Simulation summary

columbite-type SnO₂ / DFT-HSE06 / computed bandgap: 3.2 eV; vs experiment: SnO2 (Pbcn): band gap = 3.74 eV (film, optical transmission)
Sc₂CaSe₄ (space group Fd3̄m, #227) / DFT-HSE06 / computed bandgap: 2.6 eV
BiSbTe₃ (space group P2/m, #10) / HSE06+D3 / computed bandgap: 0.4 eV
AgAuS (space group P21/m) / DFT-HSE06 / computed bandgap: 1.1 eV
Pb5Sb8S17 (space group C2/c) / r²SCAN+rVV10 / computed bandgap: 1.6 eV; vs experiment: band gap = 1.5 eV (plagionite)
CdBr (space group C2/m, #12) / DFT-HSE06 / computed bandgap: 2.9 eV
TiGe₂O₆ (space group C2/c, #15) / r²SCANh / computed bandgap: 4.8 eV
Sr8Bi5As (space group I-4) / DFT-r2SCAN / computed bandgap: 0.0 eV
BeCu₂GeSe₄ (space group I4̄, #82) / DFT-HSE06 / computed bandgap: 1.5 eV
Nb₂SrSb₂O₉ (space group I4/mmm, #139) / G0W0 with spin-orbit coupling / computed bandgap: 2.8 eV
ScDyCaSe₄ (space group Pnma, #62) / DFT-r2SCAN (remark: 4f levels left out) / computed bandgap: 1.3 eV
BiRbO₂ (space group C2/c, #15) / DD-r²SCANH with spin-orbit coupling / computed bandgap: 4.0 eV